Computed values

| compound | space group | case | measured | functional | calculated smallest direct gap [eV] |
|---|---|---|---|---|---|
| MgV2O6 (magnesium metavanadate) | C2/m | at a pressure of 8 GPa | - | HSE03 | 3.608 |
| spinel cadmium indate | - | - | - | HSE06@PBE | 2.568 |
| strontium barium titanium oxide (SrBaTi2O6) | Amm2 | - | SrBaTi2O6 (alloy, Pm-3m): smallest direct gap 3.96 eV (film, optical transmittance) | PBEsol+U | 2.675 |
| AgTaO3 (silver tantalate) | R-3c | - | - | PBEsol | 1.820 |
| cadmium mercury selenide (Cd2HgSe3) | I-4m2 | - | - | HSE06 | 0.623 |
| AlPO4 (aluminium phosphate) | I-4 | - | - | r2SCAN0 | 8.667 |
| LiInAsCl | R3m | - | - | RPBE | 1.129 |
| rubidium thallium bismuth chloride (Rb2TlBiCl6) | Fm-3m | - | - | GLLB-SC | 3.139 |
| WMoS2Se2 | Cm | -1.5% isotropic strain within the (100) plane | WMoS2Se2 (alloy, P63/mmc): optical gap 1.74 eV (nanostructure, UV-Vis absorbance) | LDA | 1.398 |
| yttrium indium gallium oxide (Y2InGaO6) | P-6m2 | +2% isotropic strain within the (0001) plane | - | PBE0@PBE | 4.974 |
| orthorhombic magnesium silicon nitride | Pna21 | - | MgSiN2 (Pna21): smallest direct gap 6.35 eV (film, optical transmittance) | HSE06@PBE | 5.937 |
| PbSnTe2 | P4/mmm | -0.75% uniaxial strain along [100] | - | vdW-DF | 0.466 |